When delafossite CuScO$_{2}$ in #166 (+2% isotropic strain within the (10$\bar{1}$0) plane) is calculated with PET-MAD-S 1.6 (machine-learned potential), the strain energy E$_{s}$ is 10.35 meV per atom and the average in-plane normal stress (+ tensile, − compressive) is 6.336 GPa.
When TiGeSi in #43 is calculated with SCAN (remark: doubtful: it includes the strain energy of another functional's geometry), the ΔE$_{f}$ is -0.47 eV/atom.
Experimentally, V (Im-3m) at ambient pressure has a volume of 13.88 Å³/atom (diffraction). When V in Im-3m (at 12 GPa) is calculated with PET-OMat-S (machine-learned potential), the average volume per atom is 12.6 Å3/atom.
When PtTiSi in #62 is calculated with PET-OMAD-S (machine-learned potential), the polycrystalline shear modulus in the Voigt-Reuss-Hill approximation is 89.64 GPa, the E$_{Hill}$ is 231.9 GPa, the ν$_{H}$ is 0.293, the polycrystalline P-wave velocity is 5.450 km/s, the transverse sound velocity v$_{t}$ of the polycrystalline aggregate is 2.947 km/s and the elastic Debye temperature θ$_{D}$ is 401.2 K.